Formula; Symmetry; System; Functional; Remark; Result; experimental value
NbWAl6; #65; -; PBEsol; -; resistivity at 300 K 68.4 μΩ cm; -
NiAs-type palladium monotelluride; -; at 2 GPa; rev-vdW-DF2; -; volume 21.9 Å³/atom; PdTe (P63/mmc) at ambient pressure: volume = 21.17 Å³/atom (diffraction)
Zr2CN; #164; -; PBEsol+SOC; -; "density of states within about 0.2 eV of the Fermi level 0.340 states/eV per atom; mean Fermi velocity 4.856 10⁵ m/s"; -
Al3P2As; #119; -; PET-OMat-S (machine-learned potential); without LO-TO splitting; highest zone-center phonon 432 cm-1; -
ordered Sc0.5In0.5N; #123; at 6 GPa; GW (G0W0@LDA); -; computed band gap 1.58 eV; -
cubic indium(III) phosphide; #216; at 1.5 GPa; PW91; -; hole mass (harmonic mean over directions) 0.132 m_e; InP (sphalerite, F-43m) at ambient pressure: hole mass = 0.4 m_e
Al4As3P; P-43m; -; GW (G0W0@PBE); -; computed band gap 1.89 eV; -
KS3Br; #160; -; PBEsol+D3(BJ); -; volume 27.8 Å³/atom; -